DFT results

Q: What does DFT-r2SCAN give for ZrNi5 (Cmmm, No. 65) (+0.8% uniaxial deformation along [010])?
A: The lattice parameter along the a axis is 3.654 Å, the lattice parameter b is 10.80 Å, the cell length c is 3.666 Å, the density ρ is 8.832 g/cm3, the mean nearest-neighbour distance is 2.493 Å and the distance from zirconium to the closest atom in its first coordination shell is 2.588 Å.

Q: What does DFT-r2SCAN give for InAlN2 (R3m, No. 160)?
A: The lattice parameter along the a axis is 3.302 Å, the cell length c is 16.43 Å, the density ρ is 5.455 g/cm3, the mean nearest-neighbour distance is 1.949 Å, the distance from nitrogen to the closest atom in its first coordination shell is 1.854 Å and the longest N bond length in the first coordination shell is 2.181 Å.

Q: What does DFT-r2SCAN give for InGaAsSb (Pmm2) (-1.5% uniaxial strain along [100])?
A: The lattice parameter along the a axis is 4.246 Å, the lattice parameter b is 4.335 Å, the cell length c is 12.37 Å, the density ρ is 5.561 g/cm3, the mean nearest-neighbour distance is 2.613 Å and the distance from gallium to the closest atom in its first coordination shell is 2.509 Å.

Task: estimate the DFT-HSE06 result for Sr3VPO8 (R3m) (at 2.5 GPa).
Answer: lattice parameter along the a axis 5.465 Å, cell length c 19.84 Å, density ρ 4.591 g/cm3, mean nearest-neighbour distance 1.808 Å, distance from vanadium to the closest atom in its first coordination shell 1.665 Å and longest V bond length in the first coordination shell 1.691 Å

Task: estimate the DFT-r2SCAN result for MnAl2Si (P63/mmc).
Answer: lattice parameter along the a axis 3.970 Å, cell length c 7.945 Å, density ρ 4.196 g/cm3 and mean nearest-neighbour distance 2.456 Å

Q: What does DFT-r2SCAN give for Ti2MoWGe4Si4 (C222, No. 21)?
A: The lattice parameter along the a axis is 8.525 Å, the lattice parameter b is 8.643 Å, the cell length c is 4.747 Å, the density ρ is 7.391 g/cm3 and the mean nearest-neighbour distance is 2.542 Å.

Task: estimate the DFT-r2SCAN result for MnP-type NiSi (Pnma, No. 62) ((100) in-plane biaxial strain of -1%).
Answer: lattice parameter along the a axis 5.176 Å, lattice parameter b 3.289 Å, cell length c 5.523 Å, density ρ 6.129 g/cm3, mean nearest-neighbour distance 2.261 Å and distance from silicon to the closest atom in its first coordination shell 2.261 Å
As measured, NiSi (orthorhombic Pnma) has a = 5.186, b = 3.331 Å (Pnma setting, powder XRD, on the paper's own axes). As measured, unstrained NiSi (B31 (MnP type), Pnma) has a density of 5.86 g/cm³.

Task: estimate the DFT-r2SCAN result for Ta2Nb4C3 (P3m1).
Answer: lattice parameter along the a axis 3.125 Å, cell length c 14.91 Å, density ρ 10.13 g/cm3 and mean nearest-neighbour distance 2.192 Å

Task: estimate the DFT-r2SCAN result for SrCa4CdSe6 (C2/m, No. 12) ((010) in-plane biaxial strain of -1.2%).
Answer: lattice parameter along the a axis 7.183 Å, lattice parameter b 12.81 Å, cell length c 7.179 Å, density ρ 4.435 g/cm3, mean nearest-neighbour distance 2.895 Å and distance from selenium to the closest atom in its first coordination shell 2.779 Å

Task: estimate the DFT-PBEsol result for MnCoZn4 (P4/mmm).
Answer: lattice parameter along the a axis 2.753 Å, cell length c 9.940 Å, density ρ 8.274 g/cm3, mean nearest-neighbour distance 2.508 Å, distance from manganese to the closest atom in its first coordination shell 2.571 Å and longest Mn bond length in the first coordination shell 2.753 Å

Task: estimate the DFT-r2SCAN result for FeSi2 (P4/mmm) (+2% uniaxial strain along [001]).
Answer: lattice parameter along the a axis 2.668 Å, cell length c 5.210 Å, density ρ 5.015 g/cm3, mean nearest-neighbour distance 2.359 Å, distance from iron to the closest atom in its first coordination shell 2.359 Å and longest Fe bond length in the first coordination shell 2.359 Å
In experiments on unstrained FeSi2 (ferdisilicite, tetragonal, P4/mmm), the density is 5.05 g/cm³ (X-ray density). In experiments on unstrained FeSi2 (tetragonal, P4/mmm), a = 2.68, c = 5.18 Å.

Task: estimate the DFT-HSE06 result for Ag2In2S3Se (C2).
Answer: lattice parameter along the a axis 12.92 Å, lattice parameter b 5.943 Å, cell length c 6.007 Å, density ρ 5.028 g/cm3, mean nearest-neighbour distance 2.516 Å and cell angle beta (conventional cell) 117.3 degrees